crystal; space group; system; theory; remark; result; measured
La4CaTe5; I4/m; -; r2SCAN meta-GGA; -; "a-axis lattice constant 10.23 angstrom; lattice parameter c 6.472 angstrom"; -
Ga2NiIr2Ti3Si; Amm2; -; MACE-MPA-0 (machine-learned potential); -; formation enthalpy -0.78 eV/atom; -
ZrNiCuSi2; I-4m2; Nb substituting for Zr, 1 in 5; r²SCAN+rVV10; -; ΔE_sub 1.43 eV; -
pyrite-type palladium dinitride; -; point defect Ta_Pd, on 1 of 16 sublattice sites; DFT (PBEsol); doubtful; ΔE_sub -0.92 eV; -
A15 PtTi3; -; point defect W_Pt, on 1 of 8 sublattice sites; OFR2; -; N(E) within ~0.4 eV of E_F 1.287 states/eV per atom; -
(11-20) RhTi2C surface; R-3m; film 7.4 angstroms in thickness; r²SCAN+SOC; doubtful: it includes the strain energy of another functional's geometry; surface formation energy 2.46 J/m²; -
In2IrBa; R3m; -; r2SCAN meta-GGA; -; "a-axis lattice constant 4.691 angstrom; lattice parameter c 17.97 angstrom"; -
(100) ZrYAs surface; I4/mmm; film 6.1 angstroms in thickness; r2SCAN meta-GGA; -; surface formation energy 1.47 J/m²; -
CuAlSnSe4; Imma; neutral Se vacancy (next to 2 Al, 1 Cu and 1 Sn), 28-atom cell; DFT-LDA; -; theoretical energy separation between the highest filled and lowest empty states 0.000 eV; -
WCrInScO8; P3m1; -; LDA+U; doubtful; hole eff. mass (directional harmonic avg.) 1.427 mₑ; -
CaPb2Te3; -; (010) film, about 10 Å thick, with Zn for the outermost Ca; r2SCAN meta-GGA; -; electron affinity 4.42 eV; -
(11-20) calcium hafnium oxide surface; R-3; film 5.5 angstroms in thickness; r2SCAN meta-GGA; -; electron affinity 1.91 eV; -
TaPd; P4/nmm; Au substituting for Pd, 1 in 16; r²SCAN+rVV10; -; N(E) within ~0.4 eV of E_F 0.581 states/eV per atom; -
cadmium diiodide; -; 2D sheet; rev-vdW-DF2; -; electron affinity 4.12 eV; -
PdPtCo2; P4/mmm; -; EAM (force field); -; bulk modulus B_0 208 GPa; -
(110) InGaAs2 surface; Pmc21; film 10.7 angstroms in thickness; optB88-vdW; -; valence band maximum below the vacuum level 5.00 eV; -
distrontium stannate; P42/ncm; point defect Se_Sn, on 1 of 4 sublattice sites; HSE06 hybrid DFT; -; "a-axis lattice constant 5.757 angstrom; lattice parameter c 12.44 angstrom; average nearest-neighbor distance at the 6-coordinate dopant site 2.027 angstrom; change in average atomic volume -0.681 %"; -
Cu2Sb-type MnAlGe; P4/nmm; -; vdW-DF-cx; -; "N(E) within ~0.4 eV of E_F 0.520 states/eV per atom; spin polarization P close to the Fermi level -16.13 %; maximum site-projected spin moment 2.097 Bohr magnetons"; ordered moment = 1.4 μB (powder, for Mn, neutron diffraction)
BiMg2Sr4P3; Cm; -; DD-r²SCANH; -; theoretical bandgap 1.48 eV; -
ZnIr2Sr; R-3m; point defect Ni_Ir, on 1 of 16 sublattice sites; HSE06 hybrid DFT; doubtful: it includes the strain energy of another functional's geometry; ΔE_sub 0.00 eV; -
Ga4NP2Sb; P3m1; -; r2SCAN meta-GGA; -; "a-axis lattice constant 3.806 angstrom; lattice parameter c 12.66 angstrom"; -
Cd4SiGe3P4As4; P1; -; vdW-DF3-opt2; doubtful: it includes the strain energy of another functional's geometry; formation enthalpy -0.09 eV/atom; -
In2Ga6Se7S; Cm; -; rVV10; -; formation enthalpy -0.55 eV/atom; -
Ir5Cr; Cmmm; -; MACE-MPA-0 (machine-learned potential); -; bulk modulus B_0 378 GPa; -